Calculated properties

Q: What does DFT-PBEsol give for tetragonal P₂RhRuSr (I-4m2)?
A: The c33 is 93.96 GPa, the c44 is 26.46 GPa, the intraband plasma frequency ω_p (isotropic average) is 3.765 eV, the intraband plasma frequency ω_p (E ∥ ab) is 4.016 eV, the Drude plasma energy ħω_p along the c axis is 3.206 eV and the ⟨ρλ⟩ (orientational average) is 18.49 10⁻¹⁶ Ω m².

Task: estimate the DFT-r2SCAN result for Au4Sn3 (I4/mmm) (remark: without LO-TO splitting).
Answer: ω_max(Γ) 120 cm-1

Task: estimate the DFT-PBEsol result for monoclinic Cl₄F₂SrZn₂ (C2/m).
Answer: cell volume per atom 21.2 Å3/atom

Experimentally, Se (P3221) at ambient pressure has a smallest direct gap of 1.95 eV (at an unstated temperature).
Task: estimate the HSE06+D3(BJ) result for trigonal Se (P3121) (at 6 GPa).
Answer: computed min. direct gap 0.836 eV

Task: estimate the PET-MAD-S 1.6 (machine-learned potential) result for Hg4S2SeTe (I-4).
Answer: G_H 13.06 GPa, modulus of elasticity (Hill average) 35.95 GPa, c11 57.12 GPa, c12 43.94 GPa, c13 44.03 GPa and c33 57.86 GPa

Q: What does DFT-r2SCAN give for rhombohedral Cd₄MgS₂Se₃ (R3m) (uniaxial ε_[0001] = -4.5%, ε_⊥ = 0)?
A: The average nearest-neighbor distance ⟨d_NN⟩ is 2.535 Å, the smallest first-neighbour distance of magnesium is 2.500 Å and the maximum distance from Mg to its first-shell neighbors is 2.520 Å.

Q: What does r2SCAN+SOC give for monoclinic Na₂PbS₃SeTh (Pm)?
A: The formation enthalpy is -1.54 eV/atom.

Task: estimate the rVV10 result for monoclinic Se₃Sn₂ (C2/m).
Answer: cell volume per atom 27.2 Å3/atom

Task: estimate the DFT-PBEsol result for Ca2LaTaO6 (R-3) (-1.6% biaxial strain in the (0001) plane).
Answer: computed energy band gap 4.04 eV

Task: estimate the MACE-MPA-0 (machine-learned potential) result for cubic AlGa₃Ge₄Pt₄ (P-43m).
Answer: cell volume per atom 18.0 Å3/atom

Task: estimate the HISS result for monoclinic S₂Sc₂Se₂Sn (Cm).
Answer: cell volume per atom 25.0 Å3/atom

Task: estimate the DFT-r2SCAN result for tetragonal Al₂GaSb₃ (I-4m2) (at a pressure of 0.5 GPa).
Answer: cell parameter a 4.353 Å, lattice parameter c 18.41 Å, D_calc 4.654 g/cc, average nearest-neighbor distance ⟨d_NN⟩ 2.661 Å, smallest first-neighbour distance of antimony 2.657 Å and maximum distance from Sb to its first-shell neighbors 2.668 Å

Q: What does PET-MAD-S 1.6+D3(BJ) (machine-learned potential) give for monoclinic S₃SbZn (C2/m)?
A: The K_0 is 28 GPa.

Task: estimate the DFT-PBEsol result for rhombohedral C₂TiV₂ (R-3m).
Answer: basal-plane ρλ 20.88 10⁻¹⁶ Ω m², c-axis resistivity–mean free path product 21.85 10⁻¹⁶ Ω m², ν_H 0.253, longitudinal sound velocity v_l (polycrystalline) 8.757 km/s, polycrystalline shear wave velocity 5.034 km/s and θ_D^el 763.8 K

Q: What does DFT-HSE06 give for trigonal InNi₂PdSb (P3m1)?
A: The K_0 is 133 GPa.

Q: What does DFT-HSE06 give for MgCd2HgSe4 (I-42m) (+1.2% biaxial strain in the (001) plane)?
A: The cell parameter a is 6.169 Å, the lattice parameter c is 12.03 Å, the D_calc is 5.554 g/cc, the average nearest-neighbor distance ⟨d_NN⟩ is 2.619 Å, the smallest first-neighbour distance of cadmium is 2.663 Å and the maximum distance from Cd to its first-shell neighbors is 2.663 Å.

Task: estimate the DFT-PBEsol result for monoclinic BaO₂ (C2/m) (remark: doubtful: it relaxed to a cell whose proportions differ from the given one's by over 8%).
Answer: computed energy band gap 2.09 eV

Task: estimate the optB88-vdW result for tetragonal BaBe₂Sb₂ (I4/mmm).
Answer: cell volume per atom 24.4 Å3/atom

Q: What does PET-OMat-S (machine-learned potential) give for Sc3Co6CdIn2 (C2/m)?
A: The cell volume per atom is 14.9 Å3/atom.

Q: What does DFT-PBEsol give for Li2In (I4/mmm)?
A: The cell volume per atom is 17.8 Å3/atom.

Task: estimate the revTPSS result for TaRh2Zn (I4/mmm).
Answer: electronic density of states near the Fermi level (within about 0.2 eV) 0.316 states/eV per atom and average electron speed at the Fermi level 6.463 10⁵ m/s

Task: estimate the PET-OMAD-S (machine-learned potential) result for tetragonal Ag₂MgS₄Si (I-42m).
Answer: formation enthalpy -0.66 eV/atom

Q: What does rMS-RPBEl give for orthorhombic CoIr₂Ru₂ (Immm)?
A: The electronic density of states near the Fermi level (within about 0.2 eV) is 0.990 states/eV per atom, the spin polarization near E_F is -3.47 % and the max. atomic spin moment m_s is 1.226 μB.

When BeN2Si (Pna21) is measured, the volume is 8.36 Å³/atom (diffraction).
Task: estimate the MACE-MPA-0 (machine-learned potential) result for chalcopyrite BeN₂Si.
Answer: cell volume per atom 8.5 Å3/atom

Task: estimate the DFT-HSE06 result for Cs2KCo3Se6 (C2/m).
Answer: cell volume per atom 22.9 Å3/atom

Task: estimate the DFT (LDA) result for orthorhombic MnO₂ (Pnnm) (at a pressure of 4.5 GPa).
Answer: net magnetic moment μ 0.99 μB/atom

Q: What does MS0 give for L12 CrPd3 (Pm-3m) (-1% uniaxial strain along [001])?
A: The net magnetic moment μ is 0.00 μB/atom.

Task: estimate the DFT-PBEsol result for tetragonal AsPd₅Sn (P4/mmm).
Answer: K_0 173 GPa

Q: What does DFT-HSE06 give for monoclinic AlNbO₄?
A: The computed energy band gap is 5.12 eV.

Task: estimate the SCAN result for cubic BiCsNa₂ (Fm-3m).
Answer: formation enthalpy -0.41 eV/atom

Task: estimate the DFT-r2SCAN result for tetragonal AuGaScTi (P4mm).
Answer: D_calc 8.553 g/cc, average nearest-neighbor distance ⟨d_NN⟩ 2.830 Å, cell parameter a 3.019 Å, lattice parameter c 7.657 Å and mean Au-site bond distance (CN = 12) 2.930 Å

Task: estimate the DFT-PBEsol result for tetragonal AgBS₂ (I-42d) (-1% isotropic strain within the (001) plane).
Answer: strain energy per atom 1.186 meV atom⁻¹ and half-trace of the in-plane stress tensor (compression negative) -1.174 GPa